First-principles data

A (110) surface slab of Au (about 9 Å thick, with silver in place of the outermost gold) was studied in DFT (PBEsol), where its distance from a substituent to the closest unsubstituted atom of the slab equals 2.802 Å.

a (010)-oriented ordered NiGe₀.₅Si₀.₅ surface (space group No. 11) (10.1 Å thick film) was studied in LDA (VWN), where its electronic density of states near the Fermi level (within about 0.2 eV) equals 0.366 states/eV per atom.

BN (space group No. 216) was studied in HSE03, where its theoretical minimum vertical band gap equals 10.26 eV. In the lab, BN (hexagonal (h-BN), P63/mmc) shows a smallest direct gap of 6.45 eV (film, doped, 300 K, photocurrent excitation spectroscopy).

Within DFT (PBEsol), a neutral In vacancy (next to 1 As and 3 Sb) in CuPt-ordered In2AsSb (space group R3m) (28-atom cell, from the pure elements) (remark: doubtful) is found to have a defect formation enthalpy ΔH_f of 2.05 eV.

Within RPBE, CInScTa (space group No. 187) (remark: doubtful: it includes the strain energy of another functional's geometry) is found to have an E_f of -0.54 eV/atom.

A neutral In-on-Ga antisite (site 2 of 2) in In3GaN4 (space group P3m1) (48-atom cell, from the pure elements) was studied in MACE-MPA-0 (machine-learned potential), where its defect formation enthalpy ΔH_f equals 0.60 eV.

Within WC, a (010)-oriented Fe₃Pd surface (space group No. 65) (8.4 Å thick film) is found to have a total magnetic moment per atom of 2.17 μB per atom.

Within DFT (PBEsol), ordered Sb₂Se₁.₅Te₁.₅ (space group No. 12) (remark: doubtful: it includes the strain energy of another functional's geometry) is found to have an E_f of -0.17 eV/atom.

Within BLYP, a (010)-oriented M-O₄TaY surface (11.1 Å thick film) is found to have an ionization potential (IP) of 6.74 eV.

Ga2TeSe (space group P3m1) was studied in revPBE+D3(BJ), where its directional harmonic mean hole mass ⟨1/m_h*⟩⁻¹ equals 0.150 m₀.

Within DFT (PBE), Ga₃InMg₂O₈ (space group No. 166) is found to have a density of 5.202 g/cm3, an average nearest-neighbour interatomic distance of 2.025 Å, an a of 6.045 Å, a lattice constant c of 15.15 Å, an average distance d_avg from Ga to the 6 nearest atoms of 2.043 Å and an average distance d_avg from In to the 6 nearest atoms of 2.164 Å.

Within MACE-MPA-0 (machine-learned potential), YLuO3 (space group R32) is found to have an average volume per atom of 14.2 Å³/atom.

Al₂CdMgSc₄ (space group No. 166) was studied in DFT (PBE), where its electronic density of states near the Fermi level (within about 0.4 eV) equals 0.674 states/eV per atom.

Within MACE-MPA-0 (machine-learned potential), a (001)-oriented HfN₃Zr₂ surface (space group No. 139) (13.8 Å thick film) is found to have an E_surf of 1.38 J/m2.

Within DFT (r2SCAN), Se₂Te (space group No. 1) is found to have a theoretical electronic band gap of 0.30 eV.

Within MACE-MPA-0 (machine-learned potential), the (100) surface of AuAl (space group P21/m) (19.1 Å film) (remark: doubtful) is found to have an E_surf of 1.00 J/m2.

The (100) surface of Si2GeSn (space group Pmma) (6.0 Å film, hydrogen-capped) was studied in DFT-LDA, where its slab thickness between the outermost non-H nuclei equals 4.259 Å and its closest contact distance among atoms other than hydrogen equals 2.338 Å.

Within PET-OMat-S (machine-learned potential), C₂NbSi (space group No. 156) is found to have an elastic tensor component C44 of 10.35 GPa and a Voigt-Reuss-Hill Poisson ratio ν_VRH of 0.387.

a (100)-oriented CoFe₄ surface (space group No. 12) (6.9 Å thick film) was studied in DFT (PBEsol) (remark: doubtful), where its average nearest-neighbour interatomic distance equals 2.316 Å, its slab thickness between the outermost nuclei equals 5.997 Å and its shortest interatomic distance d_min equals 2.278 Å.

a (111)-oriented L12-ordered Fe₃Pt surface (8.5 Å thick film) was studied in DFT (PBEsol), where its work function Φ equals 5.01 eV.

a (11-20)-oriented wurtzite CSn surface (space group No. 186) (H-terminated 8.9 Å slab) was studied in DFT (PBE), where its conduction band minimum below the vacuum level equals 2.45 eV.

Ag(Pb) in β-OPb (space group No. 57) (1/16 substitution) was studied in rVV10, where its net spin magnetisation per cell equals 1 μB and its largest on-site spin moment equals 0.280 μB.

a (001)-oriented NTi surface (4.2 Å thick film) was studied in DFT (PBE), where its electronic density of states near the Fermi level (within about 0.2 eV) equals 0.534 states/eV per atom.

Al₄As₆BGa (space group No. 8) was studied in PET-OMat-S (machine-learned potential), where its K_0 equals 72 GPa.

A sheet of 1T-HfS2 (space group P-3m1) (2 layers) was studied in rev-vdW-DF2, where its theoretical electronic band gap equals 1.24 eV. When bulk HfS2 (P-3m1) is measured, the band gap is 1.96 eV (indirect).

Within WC, a (001)-oriented pseudobrookite-type MgO₅Ti₂ surface (15.2 Å thick film) is found to have a conduction band minimum below the vacuum level of 4.17 eV.

Within HSE06@PBE, a (11-20)-oriented ordered Mg₀.₅Zn₀.₅Se surface (space group No. 156) (8.2 Å thick film) is found to have a conduction band minimum below the vacuum level of 3.32 eV.

Within SCAN, a (100)-oriented ordered Ge₀.₂₅Si₀.₇₅ surface (space group No. 31) (H-terminated 7.8 Å slab) is found to have an ionization potential (IP) of 5.03 eV.

B₄NbV (space group No. 71) was studied in DFT (PBEsol), where its electronic density of states near the Fermi level (within about 0.4 eV) equals 0.380 states/eV per atom, its unscreened plasma energy averaged over polarisation directions equals 6.197 eV, its orientation-averaged ρλ product equals 7.065 10⁻¹⁶ Ω m² and its energy relative to the composition-weighted average of NbB₂ and VB₂ in their P6/mmm forms equals 30.03 meV per atom.

Zn(Ga) in As₂Ga₂InSb (space group No. 8) (-1% biaxial strain in the (001) plane (indexed on the ordered cell), 1 in 10) was studied in DFT (PBEsol), where its substitutional energy equals 0.30 eV.

A (11-20) surface slab of CTa₂ (about 8 Å thick, with zirconium in place of the outermost tantalum) was studied in DFT (r2SCAN), where its work function Φ equals 3.07 eV.

An isolated sheet of FeOCl-type BrNZr (3-layer slab) was studied in MACE-MPA-0+D3(BJ) (machine-learned potential), where its cleavage energy equals 0.22 J/m2.